First-principles data

[TASK] Al1 Mg1 N1 O1 (Pmc2_1): hole effective mass mh* harmonically averaged over directions = 1.513 mₑ
[HSE] As2 Ca1 O8 Ti1 (C2/m): mass density = 3.796 g/cm³, mean nearest-neighbour distance = 1.753 angstrom, lattice parameter along the a axis = 8.233 angstrom, b-axis length = 5.482 angstrom, lattice parameter c = 7.092 angstrom, cell angle beta (conventional cell) = 90.69 deg
[WC] LiZrPdAl (P-43m): density of electronic states g(E) within roughly 0.4 eV on either side of the Fermi level = 0.309 states/eV per atom
[GGA-PBEsol] zirconium molybdenum silicide (Zr2MoSi2) (P4/mbm), +3.6% shear deformation between [110] and [001]: optical reflectance for 589 nm light = 54.93 %, 589 nm refractive index = 3.777, Im(ñ) at 589 nm = 3.271, 193 nm refractive index = 2.318, Im(ñ) at 193 nm = 2.494
[r²SCAN] HfScCu2Si2 (P21/m), +2.4% biaxial strain in the (100) plane: V/N = 15.8 Å³/atom
[rev-vdW-DF2] alpha-molybdic anhydride, (100)-plane biaxial strain: +1.6%: total energy per atom referenced to zero strain = 4.107 meV per atom, mean biaxial stress (tension positive) = 3.245 GPa
[HSE] C2 Si1 Ta1 (P-4m2): V/N = 12.3 Å³/atom
[optB88-vdW] V-Rh-In compound VRh6In (P4/mmm): density of electronic states g(E) within roughly 0.2 eV on either side of the Fermi level = 0.978 states/eV per atom
[HSE] 8H-zinc monosulfide (P6_3mc), (11-20)-plane biaxial strain: +2.4%: computed bandgap = 3.02 eV [measured: unstrained ZnS (8H, P63mc): band gap 3.83 eV]
[HSE06+D3] Sb1 Se2 (C2/m), (001)-plane biaxial strain: +2%: lattice parameter along the a axis = 16.53 angstrom, b-axis length = 4.128 angstrom, lattice parameter c = 12.25 angstrom, mass density = 5.535 g/cm³, mean nearest-neighbour distance = 2.507 angstrom, shortest Se–neighbor distance in the first coordination shell = 2.359 angstrom
[HSE] Hg1 In4 Sb4 Te1 (R3m): computed Eg^dir = 0.191 eV
[HSE12s] Mn-Pt-Co-Al compound MnPtCoAl (F-43m): magnetic moment = 1.47 μ_B/atom
[r²SCAN] tetragonal SrZrO3 (I4/mcm), at 3 GPa: lattice parameter along the a axis = 5.736 angstrom, lattice parameter c = 8.331 angstrom, mass density = 5.496 g/cm³, mean nearest-neighbour distance = 2.186 angstrom, shortest Zr–neighbor distance in the first coordination shell = 2.083 angstrom, longest Zr bond length in the first coordination shell = 2.084 angstrom [measured: SrZrO3 (tetragonal perovskite, I4/mcm) at ambient pressure: density 5.3 g/cm³ (1173 K, theoretical density); SrZrO3 (tetragonal, I4/mcm) at ambient pressure: a = 5.85, c = 8.295 Å (high-temperature form, above 900 C)]
[rSCAN] C1 Cl2 N2 Sr2 (P-3m1): V/N = 23.6 Å³/atom [measured: C1 Cl2 N2 Sr2 (C2/m): volume 20.98 Å³/atom (diffraction)]
[rev-vdW-DF2] hafnium tungstate (P-3m1), (0001)-plane biaxial strain: -2%: (0001) out-of-plane strain = 5.204 %
[r²SCAN] Ni5Co2SiGe3 (P3m1), +3.6% shear strain between [1-100] and [11-20]: density of electronic states g(E) within roughly 0.4 eV on either side of the Fermi level = 0.640 states/eV per atom, total energy per atom referenced to zero strain = 2.978 meV per atom, shear stress σs = 2.246 GPa